Simulation summary

compound	space group	case	experimental value	functional	remark	result
B$_{3}$BaLiS$_{6}$	Cc, no. 9	(001)-plane biaxial strain: +3%	unstrained B3BaLiS6 (Cc): volume 22.00 Å³/atom (diffraction)	PET-OMat-S (machine-learned potential)	-	volume 24 Å³ per atom
Cd$_{3}$MgTe$_{6}$Zn$_{2}$	P3m1, no. 156	-	-	SevenNet-l3i5+D3(BJ) (machine-learned potential)	-	K$_{0}$ 41 GPa
HfO$_{6}$Sr$_{2}$Zr	Amm2, no. 38	-	-	rVV10	doubtful	hole effective mass (harmonic mean over directions) 1.374 m0
PTa	I4$_{1}$md, no. 109	ε_[100] = -4.5%, uniaxial	-	PET-OMAD-S (machine-learned potential)	-	wavenumber of the lowest-lying optical phonon at the Brillouin zone centre (negative if imaginary) 133.5 cm⁻¹